Experimentally, InP (P63mc) has an electron mass of 0.078 m_e (nanostructure, along c, magneto-photoluminescence up to 29 T). Calculations on wurtzite InP (No. 186) (+4.5% uniaxial deformation along [0001]) with r2SCAN yield a mean electron effective mass of 0.06 m_e.

Calculations on Ta3VS10 (Pm) with PBEsol yield a mean electron effective mass of 1.57 m_e.

Experiment gives BaTiO3 (P4mm) an electron mass of 6.5 m_e (n-type). Calculations on cubic BaTiO3 (Pm-3m) (+1.5% uniaxial strain along [001]) with WC yield a mean electron effective mass of 0.58 m_e.

With GFN1-xTB (tight binding), we obtain for an ultrathin sheet of ordered MoS$_{0.5}$Se$_{1.5}$ (+1.6% in-plane biaxial strain) a mean electron effective mass of 0.56 m_e.

Calculations on BSb (No. 216) with r2SCAN (remark: doubtful: the k-points may have missed a band edge, or a crossing of bands) yield a mean electron effective mass of 0.33 m_e.

Calculations on ordered Mg$_{0.5}$Zn$_{0.5}$O (No. 156) (at the lattice parameters of CdZnO$_{2}$) with PBEsol yield a mean electron effective mass of 0.21 m_e.

With PBE, we obtain for ordered In$_{1.5}$Al$_{0.5}$O$_{3}$ (No. 146) ((10-10) in-plane biaxial strain of -1.2%) a mean electron effective mass of 0.20 m_e.

Calculations on GeSnO$_{3}$ (No. 87) (P = 0.5 GPa) with PBEsol yield a mean electron effective mass of 1.08 m_e.

With PBEsol, we obtain for ordered AlTa$_{0.5}$Nb$_{0.5}$O$_{4}$ (No. 8) ((001) in-plane biaxial strain of +3.6%) a mean electron effective mass of 1.72 m_e.

Calculations on SnSi3C4 (P-43m) (+1.6% uniaxial strain along [111], other dimensions held) with LDA yield a mean electron effective mass of 0.55 m_e.

With r2SCAN, we obtain for Cu2GaAlO4 (P-3m1) (-2% biaxial strain in the (0001) plane) a mean electron effective mass of 0.56 m_e.

Calculations on ceria (CeO$_{2}$) with r²SCAN+rVV10 (remark: doubtful) yield a mean electron effective mass of 3.18 m_e.

With PBE, we obtain for LiAgTa2O6 (R3) (-1% biaxial strain in the (0001) plane) a mean electron effective mass of 0.88 m_e.

Experimentally, unstrained Nb2O5 (phase not stated) has an electron mass of 3 m_e (density-of-states). Calculations on B-Nb$_{2}$O$_{5}$ (No. 15) (-1.5% uniaxial deformation along [100]) with mBJ yield a mean electron effective mass of 1.34 m_e.

With r2SCAN, we obtain for In$_{3}$BP$_{2}$As$_{2}$ (No. 25) (remark: doubtful) a mean electron effective mass of 0.07 m_e.

Calculations on ordered YTa$_{0.5}$Nb$_{0.5}$O$_{4}$ (No. 5) (+0.75% uniaxial deformation along [001]) with r2SCAN yield a mean electron effective mass of 3.41 m_e.